First-principles data

When RuGe (P63/mmc) (started as wurtzite) is calculated with vdW-DF3-opt2 (remark: doubtful: it includes the strain energy of another functional's geometry), the relative energy E_rel (reference: P213 structure) is 538.6 meV/atom.
We ran DFT-LDA on CsRbPtC2 (P3m1) and found that its electron effective mass is 0.32 m_0.
When ordered LaP0.5As0.5 (Imma) is calculated with PET-OMat-S (machine-learned potential), the B_0 is 68 GPa.
In the lab, Sb2O3 (Fd-3m) at ambient pressure shows a volume of 17.10 Å³/atom (diffraction). When Sb2O3 (P63mc) (at 12 GPa) is calculated with PET-OMat-S (machine-learned potential), the volume per atom is 13 Å3/atom.
We ran RPA@r2SCAN on 1T-NbSe2 (P-3m1) and found that its formation energy per atom is -0.9 eV/atom.
When SnCl3Br (Pmn21) (at 2 GPa) is calculated with DFT-LDA, the hole effective mass m_h* harmonically averaged over directions is 1.548 m_0.
When SrCaPd2O6 (Amm2) (-1.6% uniaxial strain along [010]) is calculated with r2SCAN meta-GGA, the computed band gap is 0.9 eV.
We ran HSE06 hybrid DFT on MgSc2Ru (P4/mmm) and found that its formation energy per atom is -0.5 eV/atom.